DFT results

[HSE06@PBE] B1 potassium hydride, neutral H_i center, 32-atom cell: computed widest gap near the Fermi level = 2.947 eV, computed gap between filled and empty levels = 1.174 eV, net spin moment of the cell = 1 μB, largest spin moment on one atom = 0.031 μB
[RS-DDH] Cs2Ni3S4 (Fmmm), neutral S interstitial, 36-atom cell: computed widest gap near the Fermi level = 2.502 eV, computed gap between filled and empty levels = 2.502 eV
[HSE06] brownmillerite C2A, Nb_Al center (4-fold site), 1 in 8: computed widest gap near the Fermi level = 2.667 eV, computed gap between filled and empty levels = 2.438 eV
[optB86b-vdW] Cu2ZnSiSSe3 (P1, no. 1), neutral Cu_Se center (site 2 of 2), 40-atom cell: computed widest gap near the Fermi level = 0.428 eV, computed gap between filled and empty levels = 0.000 eV
[HSE06] magnesium cadmium zinc oxide MgCdZn5O7 (R3m, no. 160), neutral Cd_Zn center (site 3 of 5), 42-atom cell: computed widest gap near the Fermi level = 1.949 eV, computed gap between filled and empty levels = 1.949 eV
[HISS] TlCoCl3 (thallium cobalt trichloride) (P6_3/mmc, no. 194), neutral O_i center, 30-atom cell (remark: doubtful: the cells may be in different spin or electronic states, so their differences needn't come from the stated change): computed widest gap near the Fermi level = 4.638 eV, computed gap between filled and empty levels = 4.638 eV
[PBE0] Cd3Hg3S5Te (P3m1, no. 156), neutral Te_i center, 36-atom cell: computed widest gap near the Fermi level = 1.115 eV, computed gap between filled and empty levels = 1.115 eV
[HSE06] AuAsO3 (C2/m, no. 12): computed widest gap near the Fermi level = 0.394 eV, computed gap between filled and empty levels = 0.394 eV
[HSE06] NaGeP (R3m, no. 160): computed widest gap near the Fermi level = 1.217 eV, computed gap between filled and empty levels = 1.217 eV
[r2SCANh] elemental silicon-III, Mo_Si center, 1 in 64 (remark: doubtful: a hybrid seldom loses a moment, so this one has probably kept a false state from its start): computed widest gap near the Fermi level = 0.339 eV, computed gap between filled and empty levels = 0.339 eV, net spin moment of the cell = 0.000 μB, largest spin moment on one atom = 1.039 μB [measured: undoped Si (Ia-3): band gap = 0.03 eV (far-infrared transmission)]
[DD-r2SCANH] ordered In0.75Al0.25P0.5Sb0.5 (Cmm2, no. 35), As_Sb center, 1 in 8: computed widest gap near the Fermi level = 0.848 eV, computed gap between filled and empty levels = 0.848 eV
[vdW-DF2] K3BP2 (C2/c, no. 15): computed widest gap near the Fermi level = 1.510 eV, computed gap between filled and empty levels = 1.510 eV
[HSE06] BiTaO4 (P-1), Y substituting for Ta (site 1 of 2), 1 in 4: computed widest gap near the Fermi level = 2.207 eV, computed gap between filled and empty levels = 1.965 eV [measured: undoped BiTaO4 (P-1): band gap = 3.06 eV (powder, UV-vis diffuse reflectance)]
[r2SCAN] hexagonal barium metatitanate, As_O center (site 1 of 2), 1 in 18 (remark: doubtful: the moment doesn't fit the electron count, so bands are partly filled on this k-mesh): computed widest gap near the Fermi level = 0.320 eV, computed gap between filled and empty levels = 0.000 eV [measured: BaTiO3 (P4mm): band gap = 3.1 eV (undoped, approximate)]
[HSE06+D3(BJ)] SeS (selenium monosulfide) (P2_12_12_1, no. 19), Cl_Se center (site 2 of 2), 1 in 16 (remark: doubtful): computed widest gap near the Fermi level = 1.260 eV
[DD-r2SCANH] B2 rubidium hydride, neutral Vac_H center, 32-atom cell: computed widest gap near the Fermi level = 2.268 eV, computed gap between filled and empty levels = 2.217 eV, net spin moment of the cell = 1 μB, largest spin moment on one atom = 0.013 μB [measured: undoped RbH (Fm-3m): band gap = 4.91 eV (powder, optical transmission)]
[PBEsol] VSbO5 (C2/c, no. 15), Sn_Sb center, 1 in 4: computed widest gap near the Fermi level = 2.071 eV, computed gap between filled and empty levels = 0.000 eV
[HSE06] BaSiSe3 (C2/m, no. 12), As_Se center (3-fold site), 4.17% As (remark: doubtful): computed widest gap near the Fermi level = 1.487 eV
[vdW-DF-cx] SnZnS2 (P63mc), O substituting for S (4-fold site), 25% O: computed widest gap near the Fermi level = 0.606 eV, computed gap between filled and empty levels = 0.606 eV
[HSEsol] rubidium potassium zinc germanide RbKZnGe (Amm2, no. 38), Ba_K center, 1 in 8: computed widest gap near the Fermi level = 0.368 eV, net spin moment of the cell = 1 μB, largest spin moment on one atom = 0.043 μB
[HSE06] lead cadmium mercury selenide PbCd2Hg2Se5 (P1, no. 1), neutral Hg_Se center (next to 3 Cd and 1 Hg), 30-atom cell: computed widest gap near the Fermi level = 1.371 eV, computed gap between filled and empty levels = 1.371 eV
[PBE0] Al6NAsSb4 (C2, no. 5), Bi_Sb center (site 1 of 4), 1 in 16 (remark: doubtful): computed widest gap near the Fermi level = 0.919 eV, computed gap between filled and empty levels = 0.919 eV
[HSE06] potassium sodium sulfide KNaS (P4/nmm, no. 129), neutral Vac_K center, 24-atom cell (remark: doubtful: the k-mesh, or the interpolation on it, may be too coarse): computed widest gap near the Fermi level = 3.433 eV
[HSE06] pyroxene CaZnGe2O6, In_Ge center, 1 in 8 (remark: doubtful: the cell isn't fully relaxed): computed widest gap near the Fermi level = 2.209 eV, computed gap between filled and empty levels = 1.940 eV, net spin moment of the cell = 1 μB, largest spin moment on one atom = 0.831 μB
[PBEsol] ordered In0.2Al0.8P0.4As0.6 (Imm2, no. 44), Mg_Al center (site 1 of 4), 1 in 12: computed widest gap near the Fermi level = 1.158 eV, computed gap between filled and empty levels = 0.000 eV
[HSE06] ordered In0.4Al0.6As0.8Sb0.2 (I-4m2, no. 119), Sn_As center (site 2 of 2), 1 in 12: computed widest gap near the Fermi level = 0.948 eV, computed gap between filled and empty levels = 0.000 eV
[DD-RSH-CAM] CaTlSbCl6 (P312), neutral Cl vacancy, 27-atom cell: computed widest gap near the Fermi level = 3.131 eV, computed gap between filled and empty levels = 3.131 eV, net spin moment of the cell = 1 μB, largest spin moment on one atom = 0.602 μB
[HSE06] TiGeO4 (Cm, no. 8), neutral Vac_O center (site 5 of 8), 36-atom cell: computed widest gap near the Fermi level = 2.876 eV, computed gap between filled and empty levels = 2.876 eV
[LDA] anticotunnite dilithium oxide, Si_Li center (4-fold site), 1 in 32: computed widest gap near the Fermi level = 1.982 eV, computed gap between filled and empty levels = 0.487 eV [measured: undoped Li2O (Fm-3m): band gap = 8.0 eV (single crystal)]
[HISS+SOC] Mg3Cd3S2Te4 (P1, no. 1): computed widest gap near the Fermi level = 2.103 eV, computed gap between filled and empty levels = 2.103 eV
[HSE06] calcium tin sulfide CaSn2S3 (I4/mmm, no. 139), Bi_Sn center, 1 in 10: computed widest gap near the Fermi level = 0.498 eV, computed gap between filled and empty levels = 0.000 eV
[HSE06] indium gallium antimonide In4Ga3Sb7 (Imm2, no. 44), Al_In center (site 1 of 4), 1 in 8: computed widest gap near the Fermi level = 0.462 eV, computed gap between filled and empty levels = 0.462 eV